DFT results

[PBE+U] RbMnSb (P4/nmm): largest spin moment on one atom = 4.507 μB; vs observed: ordered moment 4.22 μB (powder, for Mn, 9.9 K, neutron diffraction)
[DFT-PBEsol] Hf8C3N3 (Cm), Cm ordering, 50% unlike pairs: density of states within about 0.4 eV of the Fermi level = 0.433 states/eV per atom, energy relative to the C2/m order with 33% unlike pairs = -7.856 meV/atom